DFT results

Al4 As4 In1 N1 (space group R3m)
functional: DFT-PBEsol
second-order elastic constant C44: 32.47 GPa
Voigt-Reuss-Hill Poisson ratio ν_VRH: 0.289
empirical Vickers hardness estimate: 5.753 GPa
vL (polycrystal): 5.522 km/s
polycrystalline shear wave velocity: 3.008 km/s
θD^el: 361.2 K

stannite Cu₂HgGeS₄, under biaxial strain of -0.5% in the (110) plane
functional: DFT-r2SCAN
theoretical band gap Eg: 0.3 eV
lab value: unstrained Cu2HgGeS4 (high-temperature orthorhombic, Pmn21): band gap = 1.6 eV

Cd1 Hg4 Se3 Te2 (space group Imm2)
functional: SOGGA
bulk modulus B: 49 GPa

A15 iron (space group Pm3̄n), (001) biaxial strain, ε∥ = +2.4%, ε⊥ = 0
functional: PBEsol+SOC
remark: doubtful: the result may owe much to the strain of another method's geometry
net spin moment: 2.5 Bohr magnetons per atom
lab value: unstrained Fe (cubic): saturation moment per atom = 2.23 μB

Al2 As5 Ga2 In2 Sb1 (space group P1)
functional: DFT-HSE06
average distance from Sb to its 4 nearest neighbors: 2.668 Å

Pb6 S1 Se5 (space group C2/m), under biaxial strain of -0.5% in the (100) plane
functional: GFN1-xTB (tight binding)
average volume per atom: 25 Å3/atom

Al4 In2 S3 Se3 (space group Cm)
functional: rVV10
effective mass of electrons: 0.31 mₑ

RbCdBiI₆ (rubidium cadmium bismuth iodide) (space group P312)
functional: DFT-HSE06
theoretical minimum direct band gap: 3.606 eV

RbAuO2 (space group C2/m)
functional: PBEsol+D3(BJ)
average volume per atom: 17 Å3/atom
lab value: RbAuO2 (Cmcm): volume = 20.89 Å³/atom (diffraction)

Cr₂SnGe₃ (chromium tin germanide) (space group Amm2)
functional: DFT-HSE06
average volume per atom: 15 Å3/atom

B2 nickel monoaluminide
functional: DFT-PBEsol
cell length a: 2.863 Å
crystal density: 6.065 g/cm³
mean NN distance: 2.479 Å
average distance from Ni to its 8 nearest neighbors: 2.479 Å
lab value: a = 2.865 Å (B2, powder, mechanically alloyed from Ni-40Al-5Nb-5C, coexisting with NbC, probably Ni-rich), density = 5.86 g/cm³

Mg-In-Al compound Mg₆InAl (space group P4/mmm)
functional: DFT-r2SCAN
average volume per atom: 21 Å3/atom